| Crystal | Symmetry | Theory | Computed lowest direct bandgap [eV] | measured |
|---|---|---|---|---|
| bismuth orthoborate | R32 | HSE06 | 4.96 | - |
| MnSc2CrO6 | P21/c | HSE06 | 3.49 | - |
| Mo2SeS3 | P21/m | HSE06 | 1.92 | - |
| diarsenic tritelluride | P21/c | HSE06 | 1.29 | band gap 1.0 eV |
| argentous fluoride | P63/mmc | HSE06 | 2.08 | AgF (Fm-3m): smallest direct gap 4.63 eV (single crystal, direct transition at zone centre) |
| HgIr2O6 | C2/m | r²SCAN | 0.25 | - |
| CaMg2AlN3 | P63/mmc | HSE06 | 2.34 | band gap 3.54 eV (hexagonal layered, split Al site, powder, 300 K, diffuse reflection spectroscopy) |
| Cu2CdO4 | P2/c | HSE06 | 2.09 | - |
| strontium diiodide | Pnma | HSE06 | 4.56 | - |
| CsNa2Bi | Fm-3m | HSE06 | 0.65 | - |
| KCuFe2Se4 | P2/c | r²SCAN | 1.10 | - |
| Cs2ThMoO6 | Fm-3m | HSE06 | 3.14 | - |